Compound & Space group & Case & Method & Remark & Result & experiment \\
\hline
Li2CoMn3O8 & R-3m & +2% uniaxial strain along [11-20] & DFT-PBE & - & mean transverse strain -0.550 % & - \\
monoclinic Sc4InAlN6 & C2/m & +2% axial strain along [001] at fixed cross-section & DFT-r2SCAN & - & energy relative to the unstrained cell 5.904 meV/atom; uniaxial stress, positive in tension 8.368 GPa & - \\
TaNb7C8 & P2/m & - & DFT (LDA) & - & computed band gap 0.0 eV & - \\
orthorhombic CoNi4Si10 & Immm & - & DFT-PBEsol & - & computed band gap 0.0 eV & - \\
tetragonal K2PdCl4 (potassium tetrachloropalladate(II)) & P4/mmm & - & WC & doubtful: it includes the strain energy of another functional's geometry & formation energy -1.4 eV per atom & formation enthalpy -1083.6 kJ/mol (single crystal, 298 K) \\
Ag2InGaSe4 & Ama2 & - & PBE+D3(BJ) & doubtful: it includes the strain energy of another functional's geometry & formation energy -0.3 eV per atom & - \\
tetragonal MnPtNi6 & P4/mmm & - & DFT-PBEsol & - & formation energy -0.1 eV per atom & - \\
tetragonal FePtCo6 & P4/mmm & - & DFT-PBEsol & - & density 11.14 g/cm³; mean distance to the nearest neighbour 2.486 Å; lattice constant a 3.561 Å; lattice constant c 7.108 Å; mean distance from the Co site to its 12 nearest neighbours 2.516 Å & - \\
monoclinic GeC3Si6 & Cm & (001) plane strained biaxially by +1% & PET-OMat-S (machine-learned potential) & - & volume 15 Å³ per atom & - \\
hexagonal Ni4AlSi & P-6m2 & - & SevenNet-0 (machine-learned potential) & - & volume 11 Å³ per atom & - \\
Ba4PdO6 & R-3c & - & DFT-PBE & - & computed smallest direct gap 1.253 eV & - \\
monoclinic Ca2Br3Cl & Pm & +2.4% axial strain along [001] at fixed cross-section & HSE06@PBE & - & computed band gap 5.9 eV & - \\
rhombohedral Ni3Fe & R-3m & uniaxial [11-20] strain of +2% & DFT-PBEsol & - & magnetic moment 1.1 μB per atom & unstrained Ni3Fe (Cu3Au type, Pm-3m): saturation moment per atom 1.2 μB (0 K, ordered state) \\
anatase-type ZrO2 & I41/amd & -2% biaxial strain in the (110) plane & DFT (LDA) & - & electron effective mass 0.56 electron masses & - \\
SnS & Pnma & -2.4% biaxial strain in the (010) plane, other dimensions held & DFT-HSE06 & doubtful: the k-points may have missed a band edge, or a crossing of bands & computed smallest direct gap 1.327 eV & unstrained SnS (orthorhombic puckered-layer (Pmcn), Pnma): smallest direct gap 1.28 eV (300 K, polarized reflection/transmission) \\
face-centered cubic yttrium & - & - & DFT (LDA) & - & density of states within about 0.2 eV of the Fermi level 1.450 states/eV per atom; mean Fermi velocity 3.716 10⁵ m/s & - \\
tetragonal ZrTi2N3 & I4/mmm & - & DFT (LDA) & doubtful: it includes the strain energy of another functional's geometry & formation energy -2.4 eV per atom & - \\
V4B6O15 & R3 & - & DFT-r2SCAN & - & computed gap between filled and empty bands at the mesh's k-points, which can be wider than the band gap (0 if under 0.1 eV) 0.87 eV & - \\
orthorhombic Au2Cu2In3Sn & Pmm2 & - & DFT-r2SCAN & - & lattice constant a 3.710 Å; lattice constant b 4.175 Å; lattice constant c 10.14 Å; density 10.40 g/cm³; mean distance to the nearest neighbour 2.698 Å; shortest distance from Cu to its first shell of neighbours 2.649 Å & - \\
hexagonal BP (boron phosphide) & P6_3/mmc & - & GFN1-xTB (tight binding) & doubtful: it relaxed to a cell whose proportions differ from the given one's by over 8% & computed band gap 0.0 eV & BP (F-43m): band gap 2.0 eV (298 K) \\
trigonal WReS3Se & P3m1 & - & r2SCAN+rVV10 & doubtful: it includes the strain energy of another functional's geometry & formation energy -0.6 eV per atom & - \\
Ga2PAs & P-4m2 & - & DFT-r2SCAN & - & lowest optical phonon at the zone centre (negative if imaginary) 75.30 cm⁻¹; mean electronic relative permittivity 10.36; long-wavelength refractive index (mean over directions) 3.218 & - \\
ScGa3O6 & Cm & +1% biaxial strain in the (001) plane & DFT-r2SCAN & - & longest distance from O to its first shell of neighbours 2.065 Å; strain normal to the (001) plane -0.755 % & - \\
tetragonal Cu2GePAs & P4mm & - & DFT-PBE & - & volume 18 Å³ per atom & - \\
orthorhombic HfV3O8 & Pmmm & - & DFT-PBEsol & - & density of states within about 0.4 eV of the Fermi level 0.547 states/eV per atom; spin polarisation near the Fermi level 93.39 %; largest spin moment on one atom 1.094 μB & - \\
HfTiGe2 & R-3m & - & DFT-r2SCAN & - & formation energy -0.6 eV per atom & - \\
Cs2CuF6 & Fm-3m & - & r2SCAN+D3(BJ) & - & density of states within about 0.2 eV of the Fermi level 0.606 states/eV per atom; spin polarisation near the Fermi level 100 %; largest spin moment on one atom 0.589 μB & - \\
rhombohedral InAl3O6 & R-3 & at the lattice parameters of GaAl3O6 & DFT-PBEsol & without LO-TO splitting & highest zone-center phonon 792 cm⁻¹ & - \\
B20 osmium monosilicide & - & - & DFT-PBE & - & lowest optical phonon at the zone centre (negative if imaginary) 122.3 cm⁻¹ & - \\
tetragonal Cu2InGaSe4 & I-42m & - & AM05 & - & volume 24 Å³ per atom & - \\
SnPtSe4 & - & isolated sheet & PW91 & - & ionization energy 5.9 eV & - \\
orthorhombic Zr3NbTi4Si8 & Pmm2 & (001) plane strained biaxially by +1.6% & DFT-PBE & - & longest distance from Zr to its first shell of neighbours 3.097 Å; strain normal to the (001) plane -2.078 % & - \\